Computed values

We ran r2SCAN+D3(BJ) on K<sub>2</sub>LuInO<sub>4</sub> (P2/m, #10) (remark: without LO-TO splitting) and found that its highest-frequency Γ mode without LO–TO splitting is 526 cm⁻¹.
We ran PET-MAD-S 1.6 (machine-learned potential) on RbLiZnF<sub>6</sub> (P312, #149) (remark: without LO-TO splitting) and found that its highest-frequency Γ mode without LO–TO splitting is 486 cm⁻¹.
When antiperovskite La<sub>3</sub>InO (Pm-3m, #221) is calculated with PBEsol (remark: without LO-TO splitting), the highest-frequency Γ mode without LO–TO splitting is 356 cm⁻¹.
We ran HSE03 on PdNiAuIn (Pmmm) (remark: without LO-TO splitting) and found that its highest-frequency Γ mode without LO–TO splitting is 194 cm⁻¹.
When TaCoRh<sub>2</sub> (P4/mmm, #123) is calculated with MACE-MPA-0 (machine-learned potential) (remark: without LO-TO splitting), the highest-frequency Γ mode without LO–TO splitting is 210 cm⁻¹.
We ran PBEsol on RuB<sub>2</sub> (Pmmn, #59) (-1% biaxial strain in the (100) plane) (remark: without LO-TO splitting) and found that its highest-frequency Γ mode without LO–TO splitting is 841 cm⁻¹.
When MgTiO<sub>3</sub> perovskite (Pnma, #62) is calculated with PBEsol (remark: without LO-TO splitting), the highest-frequency Γ mode without LO–TO splitting is 780 cm⁻¹. In experiments on MgTiO3 (R-3), the highest zone-centre phonon is 714 cm⁻¹ (powder, 293 K, Raman spectroscopy).
When 1T-PtS<sub>2</sub> (+1.12% shear strain between [1-100] and [0001]) is calculated with rVV10 (remark: without LO-TO splitting), the highest-frequency Γ mode without LO–TO splitting is 319 cm⁻¹. As measured, PtS2 (P-3m1) has a highest zone-centre phonon of 343 cm⁻¹ (film, Raman).
We ran HSE06+D3(BJ) on ScBr<sub>2</sub>I (C2/m, #12) (at 2 GPa) (remark: without LO-TO splitting) and found that its highest-frequency Γ mode without LO–TO splitting is 290 cm⁻¹.
When Cu<sub>3</sub>Si (Pm-3m, #221) is calculated with r2SCAN (remark: without LO-TO splitting), the highest-frequency Γ mode without LO–TO splitting is 282 cm⁻¹.
When ThTeF<sub>2</sub> (Pmmn, #59) (-1.6% uniaxial strain along [001]) is calculated with PET-OMat-S (machine-learned potential) (remark: without LO-TO splitting), the highest-frequency Γ mode without LO–TO splitting is 367 cm⁻¹.
We ran EAM (force field) on MgPt5 (Cmmm) (+0.75% uniaxial strain along [100]) (remark: without LO-TO splitting) and found that its highest-frequency Γ mode without LO–TO splitting is 372 cm⁻¹.